With r2SCAN+D3(BJ), we obtain for wakefieldite (yttrium orthovanadate) an E_f of -3.31 eV per atom.
With DD-r2SCANH, we obtain for orthorhombic gallium(II) sulfide (GaS) (space group Fmm2) a computed smallest valence-to-conduction band gap at the same k-point of 3.354 eV. Measurements on GaS (phase not stated) find a smallest direct gap of 3.05 eV (single crystal, 77 K).
Calculations on tetragonal Pb5SSe2Te2 (space group I4mm) with DFT (PBEsol) yield an E_f of -0.44 eV per atom.
With MS1, we obtain for Al5PAs4 (space group I-4m2) an average volume per atom of 22.7 Å³ per atom.
With DFT (r2SCAN), we obtain for CaAsH (space group P21/m) (on the lattice of SrAsH) a lowest zone-centre optic mode frequency (negative when imaginary) of 73.25 cm⁻¹.
Calculations on orthorhombic In4Rh3 (space group Cmmm) with DFT (PBEsol) yield a lowest zone-centre optic mode frequency (negative when imaginary) of 73.01 cm⁻¹, an e-ph coupling constant of 0.283 and an electron mean free path (EMFP) at room temperature of 11.54 nm.
Calculations on CuGa4AlTe8 (space group P-42m) with PET-OMat-S (machine-learned potential) yield a compression modulus of 29 GPa.
With DFT (PBEsol), we obtain for monoclinic HfAu2Sr2Se5 (space group C2/m) a lowest zone-centre optic mode frequency (negative when imaginary) of -47.11 cm⁻¹.
Calculations on SrBr2 (space group Fm-3m) (on the lattice of BaBr2) with PET-OMAD-S (machine-learned potential) yield a lowest zone-centre optic mode frequency (negative when imaginary) of 66.16 cm⁻¹.
With DFT (PBEsol), we obtain for trigonal diniobium carbide (Nb2C) (space group P-3m1) ((10-10) biaxial strain, ε = +2.4%) a D(E) averaged from about 0.2 eV below to about 0.2 eV above EF of 0.428 states/eV per atom, an average Fermi velocity of 4.857 10⁵ m/s, an energy difference ΔE with respect to the unstrained lattice of 14.18 meV per atom and a mean in-plane normal stress in the tension-positive convention of 7.025 GPa.
With hybrid DFT (HSE06), we obtain for rhombohedral GaSc2C (space group R3m) a computed E_gap of 0.00 eV.
Calculations on tetragonal NiMn2Ge (space group P4/mmm) with LDA (VWN) yield a D(E) averaged from about 0.4 eV below to about 0.4 eV above EF of 1.016 states/eV per atom, an electron spin polarization in an energy window around EF of -23.65 % and a maximum site-projected spin moment of 2.667 μB.
Calculations on CrB-type YSi (space group Cmcm) (-1.5% biaxial strain in the (100) plane) with hybrid DFT (HSE06) yield a D(E) averaged from about 0.2 eV below to about 0.2 eV above EF of 0.410 states/eV per atom, an average Fermi velocity of 5.510 10⁵ m/s, an energy difference ΔE with respect to the unstrained lattice of 5.975 meV per atom and a mean in-plane normal stress in the tension-positive convention of -3.069 GPa.
Calculations on rhombohedral ZrBaP2 (space group R-3m) with PET-OMat-S (machine-learned potential) (remark: without LO-TO splitting) yield a highest phonon wavenumber at q = 0 (without LO–TO splitting) of 305 cm⁻¹.
With SOGGA, we obtain for rhombohedral BaRaSe2 (space group R-3m) a second-order elastic constant C13 of 30.21 GPa, a second-order elastic constant C33 of 58.28 GPa, a second-order elastic constant C44 of 31.07 GPa, a Poisson's ratio (Voigt–Reuss–Hill average) of 0.270, a longitudinal wave velocity of the polycrystalline aggregate of 3.378 km/s and a shear sound speed (polycrystalline) of 1.896 km/s.
Calculations on orthorhombic SnCGeSi5 (space group Pmm2) (+2.25% [001]/[010] shear strain) with GFN1-xTB (tight binding) yield a lowest zone-centre optic mode frequency (negative when imaginary) of 53.05 cm⁻¹.
Calculations on tetragonal TiGeO4 (space group I-4m2) ((001) biaxial strain, ε = +1.2%) with DFT (r2SCAN) yield a hole effective mass (harmonic mean over directions) of 1.831 m_e.
Calculations on NiAs-type barium oxide (space group P63/mmc) (uniaxial strain ε = +1.2% along [1-100]) with rigid-ion Morse (force field) (remark: without LO-TO splitting) yield a highest phonon wavenumber at q = 0 (without LO–TO splitting) of 462 cm⁻¹. In the lab, unstrained BaO (Fm-3m) shows a highest zone-centre phonon of 146 cm⁻¹ (infrared TO mode).
With OFR2, we obtain for tetragonal Pt2RhSc (space group P4/mmm) (uniaxial strain ε = -1% along [100]) an average volume per atom of 15.2 Å³ per atom.
With hybrid DFT (HSE06), we obtain for monoclinic BiAcNa2Se4 (space group P2/m) an E_f of -1.35 eV per atom.
Calculations on trigonal CdNaRbF6 (space group P312) with HSEsol yield a computed E_gap of 0.00 eV.
With DD-PBE0, we obtain for orthorhombic MgCaSrPAs (space group Cmc21) (pressurized to 1.5 GPa) a computed smallest valence-to-conduction band gap at the same k-point of 2.008 eV.
With MS0, we obtain for cubic TaZr3N (space group Pm-3m) a D(E) averaged from about 0.2 eV below to about 0.2 eV above EF of 0.592 states/eV per atom.
Calculations on trigonal CuAuSc2Ge2 (space group P3m1) with DFT (PBEsol) (remark: doubtful) yield an electron-phonon resistivity at 300 K of 44.4 micro-ohm cm.